Compound	Space group	Method	Isotropic Migdal–Eliashberg critical temperature [K]	experimental value
skutterudite-type NiP$_3$	-	isotropic Eliashberg theory in PBEsol	1.5	-
Cu$_2$HfIn	Fm-3m	isotropic Eliashberg theory in r²SCAN	0.0	-
Zr$_2$Si	I4/mcm	isotropic Eliashberg theory in PBEsol	0.0	-
krutaite (CuSe$_2$)	-	isotropic Eliashberg theory in r²SCAN	2.0	superconducting temperature = 2.4 K (by resistivity and specific heat, on a single crystal)
ScTi$_4$N$_5$	C2/m	isotropic Eliashberg theory in PBEsol	4.1	-
ScZrRu$_2$	Fm-3m	isotropic Eliashberg theory in r²SCAN	0.0	-
Nb$_3$WSe$_8$	Pm	isotropic Eliashberg theory in PBEsol	13.4	-
MnP-type PdSi	-	isotropic Eliashberg theory in r²SCAN	0.1	superconducting temperature = 0.93 K (B31)